Calculated properties

rock-salt NbC [Fm-3m]
functional: DFT-PBEsol
volume per atom: 11.0 Å^3/atom
observed: volume = 11.16 Å³/atom (diffraction)